Computed values

ordered MgCd1.5Zn0.5Sc [P-4m2, No. 115] / PET-OMat-S (machine-learned potential) / volume 20.6 Å³/atom
HfZr2PbO8 [I-42m, No. 121], at 7.5 GPa / PBEsol / volume 11.1 Å³/atom
Ta2Ni4AlGe5 [I4/mmm, No. 139] / HSE06 / volume 13.7 Å³/atom
ordered Mg0.5Cd0.5Se [I4_1/amd, No. 141] / HSE06 / volume 21.8 Å³/atom
ordered BaZr0.5Hf0.5O3 [Fm-3m, No. 225] / PBEsol / volume 14.5 Å³/atom
BaMgAsBr [P4/nmm, No. 129] / TM / volume 28.5 Å³/atom
SiC [P3m1], -1.5% biaxial strain in the (11-20) plane / PET-OMAD-S (machine-learned potential) / volume 10.1 Å³/atom; vs experiment: unstrained SiC (R3m): volume = 10.35 Å³/atom (diffraction)
Sr2CdSb2 [Cmc21] / PBEsol / volume 32.6 Å³/atom
TaNbC [P31m, No. 157] / r2SCAN / volume 13.9 Å³/atom
Rb4Au2HCl [P2/m, No. 10] / PET-OMat-S (machine-learned potential) / volume 39.0 Å³/atom
delafossite LaCuO2, +2% uniaxial strain along [11-20] / LDA / volume 17.4 Å³/atom; vs experiment: unstrained LaCuO2 (R-3m): volume = 18.10 Å³/atom (diffraction)
Cs3KAuCl3 [P4/mmm, No. 123] / PBEsol / volume 40.0 Å³/atom